Q: What does PBEsol give for cubic germanium monotelluride (Fm-3m, no. 225)?
A: The lattice constant a is 5.904 Å, the density is 6.464 g/cm³ and the mean distance to the nearest neighbour is 2.952 Å.
In the lab, it shows a = 6.02 Å (cubic) and a density of 6.16 g/cm³ (cubic, 298 K).

Q: What does PBE give for Ba2O9SrTi3 (Cmmm, no. 65) (-1.5% uniaxial strain parallel to [001])?
A: The lattice constant a is 5.676 Å, the lattice constant b is 17.01 Å, the lattice constant c is 3.934 Å, the density is 5.682 g/cm³, the mean distance to the nearest neighbour is 2.148 Å and the shortest distance from Ti to its first shell of neighbours is 1.967 Å.

Q: What does PBEsol give for CdHgMg3SSe4 (Pm, no. 6) (+1.2% biaxial strain parallel to (001))?
A: The lattice constant a is 7.378 Å, the lattice constant b is 4.277 Å, the lattice constant c is 17.10 Å, the density is 4.563 g/cm³, the mean distance to the nearest neighbour is 2.558 Å and the shortest distance from Cd to its first shell of neighbours is 2.590 Å.

Task: estimate the PBEsol result for InN8Sc4Y3 (Pmmm, no. 47).
Answer: lattice constant a 3.299 Å, lattice constant b 6.557 Å, lattice constant c 9.316 Å, density 5.548 g/cm³ and mean distance to the nearest neighbour 2.314 Å

Task: estimate the r²SCAN+D3(BJ) result for monoclinic tantalum ditelluride (C2/m, no. 12) (-0.5% biaxial strain parallel to (001)).
Answer: lattice constant a 14.73 Å, lattice constant b 3.643 Å, lattice constant c 9.455 Å, density 9.180 g/cm³, mean distance to the nearest neighbour 2.733 Å and shortest distance from Ta to its first shell of neighbours 2.662 Å
In experiments on TaTe2 (C2/m), a = 14.76, b = 3.63, c = 9.32 Å (X-ray diffraction at room temperature, on the paper's own axes). In experiments on unstrained TaTe2 (C2/m), the density is 9.4 g/cm³.

Q: What does r²SCAN+D3(BJ) give for AlB7P8 (Pmm2, no. 25)?
A: The lattice constant a is 3.271 Å, the lattice constant b is 14.56 Å, the lattice constant c is 5.753 Å, the density is 2.124 g/cm³ and the mean distance to the nearest neighbour is 1.880 Å.

Q: What does PBE give for HfO8Sn3 (Pm, no. 6) (+0.8% uniaxial strain parallel to [100])?
A: The lattice constant a is 5.969 Å, the lattice constant b is 3.999 Å, the lattice constant c is 9.504 Å, the density is 4.850 g/cm³, the mean distance to the nearest neighbour is 1.996 Å and the shortest distance from O to its first shell of neighbours is 1.928 Å.

Task: estimate the r²SCAN+D3(BJ) result for SSe3W2 (Pmn21, no. 31).
Answer: lattice constant a 3.266 Å, lattice constant b 12.96 Å, lattice constant c 5.650 Å, density 8.842 g/cm³, mean distance to the nearest neighbour 2.487 Å and shortest distance from S to its first shell of neighbours 2.410 Å

Task: estimate the PBEsol result for PdPtSi2 (Pmn21, no. 31).
Answer: lattice constant a 3.538 Å, lattice constant b 5.561 Å, lattice constant c 6.007 Å, density 10.05 g/cm³, mean distance to the nearest neighbour 2.428 Å and shortest distance from Si to its first shell of neighbours 2.420 Å

Q: What does PBEsol give for titanium mononitride?
A: The lattice constant a is 4.206 Å, the density is 5.522 g/cm³, the mean distance to the nearest neighbour is 2.103 Å and the shortest distance from Ti to another atom is 2.103 Å.
Experimentally, it has a = 4.235 Å (powder X-ray diffraction) and a density of 5.4 g/cm³ (cubic (fcc)).

Task: estimate the PBEsol result for Ge4Ni2PdPt (Pm, no. 6) (-1% biaxial strain parallel to (001)).
Answer: lattice constant a 5.462 Å, lattice constant b 3.497 Å, lattice constant c 6.043 Å, density 10.21 g/cm³, mean distance to the nearest neighbour 2.387 Å and shortest distance from Ni to its first shell of neighbours 2.363 Å

Task: estimate the rev-vdW-DF2 result for InB3N4 (C2/m).
Answer: lattice constant a 13.41 Å, lattice constant b 2.629 Å, lattice constant c 9.940 Å, density 3.976 g/cm³, mean distance to the nearest neighbour 1.531 Å and β of the conventional cell 104.3 °